{"compound": "trigonal Y3InSc2N6", "space_group": "P-3m1", "method": "DFT (r2SCAN)", "mean atomic volume [A^3/atom]": 13}
{"compound": "monoclinic ZrHf2Y3P6", "space_group": "C2/m", "method": "PET-MAD-S 1.6 (machine-learned potential)", "mean atomic volume [A^3/atom]": 20}
{"compound": "Ni2CuAl3", "space_group": "P2/m", "method": "hybrid DFT (HSE06)", "mean atomic volume [A^3/atom]": 12}
{"compound": "In2Ga5P3As4", "space_group": "R3m", "method": "GFN1-xTB (tight binding)", "mean atomic volume [A^3/atom]": 24}
{"compound": "monoclinic WTaTi2C4", "space_group": "P2/m", "method": "DFT (PBEsol)", "mean atomic volume [A^3/atom]": 10}
{"compound": "tetragonal GeNb2SiSb2", "space_group": "P-4m2", "method": "mBEEF", "mean atomic volume [A^3/atom]": 18}
{"compound": "full-Heusler Ga2RhLi", "method": "PET-OMat-S (machine-learned potential)", "mean atomic volume [A^3/atom]": 14, "measured": "volume = 13.55 Å³/atom (diffraction)"}
{"compound": "ScSe", "space_group": "P63/mmc", "method": "SevenNet-0 (machine-learned potential)", "mean atomic volume [A^3/atom]": 21, "measured": "ScSe (Fm-3m): volume = 20.09 Å³/atom (diffraction)"}
{"compound": "rhombohedral perovskite NbKO3", "method": "SevenNet-0+D3(BJ) (machine-learned potential)", "mean atomic volume [A^3/atom]": 13, "measured": "NbKO3 (P4mm): volume = 12.98 Å³/atom (diffraction)"}
{"compound": "trigonal VTi5CN5", "space_group": "P3m1", "method": "r2SCAN+D3(BJ)-ATM", "mean atomic volume [A^3/atom]": 9}
{"compound": "hexagonal N", "space_group": "P6_3/mmc", "system": "+1.5% uniaxial strain along [11-20]", "method": "rev-vdW-DF2", "remark": "doubtful: two programs disagree under rev-vdW-DF2", "mean atomic volume [A^3/atom]": 22}
{"compound": "Al4P2AsSb", "space_group": "R3m", "system": "at 8 GPa", "method": "r2SCAN+D3(BJ)", "mean atomic volume [A^3/atom]": 21}